Formula & Space group & Case & Theory & Remark & Result & expt. \\
\hline
In2Sc2Cd2O7N & R3m & far pair & GGA-PBE & - & total magnetic moment per cell 2 μ_B; largest atomic spin magnetic moment 0.592 μ_B & - \\
CuPt-ordered GaP0.5As0.5 (11-20) & R3m & 7.8 Å film & HSE06@PBE & - & IP 5.50 eV & - \\
MnP-type PdGe & Pnma & - & GGA-PBE & - & N(E) within ~0.4 eV of E_F 0.292 states/eV per atom & - \\
beta-Si3N4 & - & - & GGA-PBEsol & - & theoretical smallest direct gap 4.253 eV & Si3N4 (c (cubic), Fd-3m): band gap = 4.8 eV \\
ZrSiS & P4/nmm & Ga substituting for Si, 12.5% Ga & GGA-PBE & - & theoretical energy gap between occupied and unoccupied states 0.000 eV & - \\
In2Ga2AlP5 (11-20) & R3m & 8.0 Å film & GGA-PBE & - & surface energy σ 0.63 J m⁻² & - \\
TlBS3 & P21/c & Si_Tl defect, 12.5% Si & r²SCAN & - & theoretical largest E_g near the Fermi energy 0.979 eV; theoretical energy gap between occupied and unoccupied states 0.561 eV & - \\
MoSTe & Cm & - & PBE+D3(BJ) & - & mean layer spacing 6.612 Å & - \\
LiCuTi4S8 & F-43m & - & GGA-PBE & - & bulk modulus B_0 79 GPa & - \\
HfS2 & P63/mmc & - & MACE-MPA-0 (machine-learned potential) & doubtful: it includes the strain energy of another functional's geometry & ΔH_f -1.37 eV/atom & - \\
In2AlAs2Sb & P3m1 & - & GGA-PBEsol & - & ΔH_f -0.18 eV/atom & - \\
Mg2ZnSi3N6 (010) & Cm & 4.6 Å film & r²SCAN & - & CBM depth below vacuum 3.69 eV & - \\
TiVSi4 & P21/m & Zn_Si defect (site 3 of 4), 12.5% Zn & SCAN & - & N(E) within ~0.4 eV of E_F 0.319 states/eV per atom & - \\
Zn2SSe & R3m & Al substituting for Zn (next to 3 S and 1 Se), 1 in 14 & GGA-PBEsol & - & a 3.921 Å; c lattice constant 19.08 Å; mean distance between the dopant and its 4 nearest neighbours 2.349 Å; volumetric strain based on volume per atom 1.871 % & - \\
ordered CdTe0.125Se0.875 & P3m1 & - & GGA-PBEsol & - & directional harmonic mean hole mass ⟨1/m_h*⟩⁻¹ 0.176 m_0; shear modulus (VRH average) 13.69 GPa; aggregate Young's modulus Y (VRH) 37.66 GPa; highest phonon frequency at q = 0 for the cell used in the calculation 195.5 cm⁻¹; alloy formation enthalpy from the P63mc parent compounds CdTe and CdSe 5.411 meV per atom; Poisson's ratio (Hill) 0.376 & - \\
TaWS2Se2 & P3m1 & neutral S_Se defect (next to 3 W), 24-atom cell, from the pure elements & PET-OMat-S (machine-learned potential) & doubtful: it includes the strain energy of another functional's geometry & formation energy -0.41 eV & - \\
NbWGe2Si2 & - & (100) film, about 12 Å thick (on the ordered crystal's own axes), with Pt for the outermost Ge & GGA-PBEsol & - & nearest-neighbor distance averaged over all atoms 2.631 Å; vertical distance between the top and bottom atoms 11.05 Å; substituent–host nearest-neighbor distance in the film 2.658 Å & - \\
ZrSn3Se8 & P-3m1 & sheet, 2 layers & PBE+D3(BJ) & doubtful: the gap is so narrow that the bands may be inverted & average electron effective mass 0.37 m_0 & - \\
Sn2AsI & R-3m & - & PET-MAD-S 1.6 (machine-learned potential) & - & lowest q = 0 optical phonon frequency ν_opt (minus sign if imaginary) 44.18 cm⁻¹ & - \\
V2O5 & Pnma & neutral v_V defect (5-fold site), 28-atom cell & r²SCAN & - & theoretical largest E_g near the Fermi energy 0.890 eV; theoretical energy gap between occupied and unoccupied states 0.487 eV & undoped V2O5 (orthorhombic alpha-V2O5, Pmmn): optical gap = 2.47 eV (powder, UV-Vis absorption) \\
Na2MgSeS & I212121 & - & LDA & doubtful & directional harmonic mean hole mass ⟨1/m_h*⟩⁻¹ 3.517 m_0 & - \\
CsAg2I3 & Cmcm & neutral Cs interstitial, 24-atom cell, from the pure elements & MACE-MPA-0 (machine-learned potential) & - & formation energy -1.44 eV & - \\
MgCd2ZnTe4 & Cm & - & GGA-PBE & - & average electron effective mass 0.09 m_0 & - \\
FePdSi2 & P21 & (001) surface, 14.0 Å film & r²SCAN & doubtful & workfunction 4.65 eV & - \\
Pt2Mo-type VNi2 (001) & Immm & 15.0 Å film & r²SCAN & doubtful: it includes the strain energy of another functional's geometry & surface energy σ 2.98 J m⁻² & - \\
ordered AlSb0.75P0.25 & P-43m & neutral Sb_i defect, 32-atom cell & LDA & - & theoretical largest E_g near the Fermi energy 0.451 eV; theoretical energy gap between occupied and unoccupied states 0.000 eV & - \\
HfN (10-10) & P63/mmc & 8.1 Å film & r²SCAN & doubtful: it includes the strain energy of another functional's geometry & surface energy σ 2.24 J m⁻² & - \\
Cs3Rb3Cl3IBr2 & Cmm2 & - & HSE & - & theoretical largest E_g near the Fermi energy 5.415 eV; theoretical energy gap between occupied and unoccupied states 5.415 eV & - \\
ordered Na0.5K0.5Cl (11-20) & R-3m & 4.3 Å film & HSE06@PBE & - & CBM depth below vacuum 1.44 eV & - \\
ZnSnO3 (100) & C2/m & 6.3 Å film & PBE+D3 & - & CBM depth below vacuum 5.66 eV & - \\
HfGeSi2N4O2 & P1 & - & GGA-PBE & doubtful: it includes the strain energy of another functional's geometry & alloy formation enthalpy from the Cc parent compounds GeSiN2O and HfSiN2O 32.76 meV per atom & - \\
L10 PdNi (110) & - & 3.8 Å film & r²SCAN & - & N(E) within ~0.2 eV of E_F 1.433 states/eV per atom; spin polarisation near the Fermi level -78.97 %; largest atomic spin magnetic moment 1.051 μ_B & - \\